DFT results

- BrK3Se (R3c): r2SCAN+rVV10 average volume per atom 41.4 Å³/atom
- Ga4MgYb (P-6m2): r²SCAN average volume per atom 18.9 Å³/atom
- BrIn (Fm-3m): optB86b-vdW average volume per atom 35.5 Å³/atom [experimental value: BrIn (Cmcm): volume = 32.67 Å³/atom (diffraction)]
- Sb5Te4 (C2/m): r²SCAN average volume per atom 33.1 Å³/atom
- Re2Si (Pnma): r²SCAN average volume per atom 13.8 Å³/atom
- Ba2Ge2O9Te (I222): r²SCAN average volume per atom 14.3 Å³/atom
- NaPd (P-6m2): r²SCAN average volume per atom 17.1 Å³/atom
- H3LiMoN2 (P-6m2): vdW-DF3-opt2 average volume per atom 9.1 Å³/atom